DFT results

formula & space group & case & method & remark & calculated band gap [eV] & lab value \\
\hline
barium nickel tungstate (Ba2NiWO6) & Fm-3m & - & HSEsol & - & 4.54 & band gap = 3.2 eV (powder, UV-visible diffuse reflectance) \\
copper(I) tetrathiophosphate (Cu3PS4) & Pmn2_1 & - & HSEsol & - & 2.40 & - \\
lanthanum oxysulphate (La2O2(SO4)) & C2/c & - & HSEsol & - & 6.78 & band gap = 5.3 eV (monoclinic) \\
magnesium aluminum oxide spinel & Fd-3m & on the r2SCAN structure & r2SCAN0 & - & 8.43 & - \\
NaSb & P2_1/c & - & SCAN & - & 0.57 & band gap = 0.8 eV (monoclinic, approximate) \\
cubic nickel monoxide & - & - & r2SCAN+D4 & - & 2.37 & band gap = 4.0 eV (NaCl type) \\
β-RuP4 & P-1 & - & MS2 & - & 1.63 & band gap = 0.64 eV (h, triclinic, powder, 400 to 550 K, thermal gap, twice the resistivity activation energy, resistivity vs temperature) \\
chalcopyrite manganese germanium phosphide & - & - & RPBE & - & 0.68 & - \\
monazite-type strontium selenate & - & on the r2SCAN structure & DD-r2SCANH with spin-orbit coupling & - & 8.15 & - \\
trigonal caesium bismuth bromide & - & on the r2SCAN+rVV10 structure & DD-RSH-CAM with spin-orbit coupling & - & 3.16 & optical gap = 2.62 eV (powder, absorption edge) \\
K2Sn2S5 & C2/c & on the r2SCAN+rVV10 structure & G0W0@r2SCAN & - & 2.84 & band gap = 2.36 eV (monoclinic) \\
gamma-germanium(IV) nitride & - & - & PBE0 & - & 4.21 & - \\
niobium iron antimonide (NbFeSb) & F-43m & - & RPBE & - & 0.53 & band gap = 0.41 eV (room-temperature FTIR reflectance) \\
rhombohedral tetracesium lead hexabromide & - & on the r2SCAN+rVV10 structure & r2SCANh & - & 4.81 & optical gap = 3.94 eV (single crystal, 295 K, optical absorption) \\
Tl3TaS4 & I-43m & on the r2SCAN+rVV10 structure & DD-RSH-CAM with spin-orbit coupling & - & 3.02 & band gap = 2.7 eV (optical absorption edge) \\
tetragonal CsPb2Br5 & - & - & PBE0 & - & 4.61 & optical gap = 3.4 eV (tetragonal layered, single crystal, UV-vis absorption) \\
HgCdSBr & Cmmm & - & HSE06, corrected for spin-orbit coupling & - & 0.00 & HgCdSBr (orthorhombic): band gap = 2.41 eV \\
manganese selenophosphate (MnPSe3) & R-3 & - & MS2 & - & 1.53 & band gap = 2.5 eV \\
Zn3In2S6 & P3m1 & - & HSE06+D3 & - & 1.04 & optical gap = 2.74 eV (extrapolated as for an indirect gap, at room temperature, by diffuse reflectance, on a powder) \\
triclinic thallium antimony disulfide & - & - & HSE06, corrected for spin-orbit coupling & - & 2.12 & band gap = 1.56 eV (300 K, indirect, reflectivity) \\
marcasite-type FeSe2 & Pnnm & - & rVV10 & - & 0.31 & band gap = 1.0 eV (orthorhombic) \\
Tl3CuNb2Se12 & P2_1/c & - & HSE06, corrected for spin-orbit coupling & it relaxed far from the starting structure & 1.74 & - \\
rock-salt BaO & Fm-3m & on the r2SCAN structure & DD-RSH-CAM with spin-orbit coupling & - & 4.55 & band gap = 3.8 eV (cubic, 300 K) \\
samarium(III) oxide (Sm2O3) & C2/m & on the r2SCAN structure & mTASK & 4f levels left out & 5.58 & Sm2O3 (B-form, C2/m): optical gap = 5.04 eV (film, 298 K, UV absorption edge) \\
Na2CdGe2Se6 & Cc & - & B3LYP & it relaxed far from the starting structure & 2.57 & - \\
Cd4As2I3 & Pa-3 & on the r2SCAN+rVV10 structure & B3LYP & - & 2.48 & - \\
Cs2ZnGe3Te8 & P2_12_12_1 & - & RPBE & it relaxed far from the starting structure & 0.70 & band gap = 1.07 eV (orthorhombic) \\
hedenbergite (CaFeSi2O6) & - & - & HSEsol & - & 3.32 & - \\
rock-salt calcia & Fm-3m & - & vdW-DF2 & - & 3.73 & band gap = 6.9 eV (direct, from optical data) \\
delta-caesium lead iodide & - & on the r2SCAN+rVV10 structure & LC-ωPBE & - & 7.57 & - \\
samarium scandium oxide (SmScO3) & Pnma & on the r2SCAN structure & HISS & 4f levels left out & 7.16 & SmScO3 (Pnma): optical gap = 5.55 eV (from extrapolating the direct absorption edge, at an unstated temperature, by spectroscopic ellipsometry, on a film) \\
palladium thiophosphate (Pd3P2S8) & P-3m1 & on the r2SCAN+rVV10 structure & evGW0 & - & 2.84 & band gap = 2.0 eV (trigonal layered kagome, single crystal, optical transmittance) \\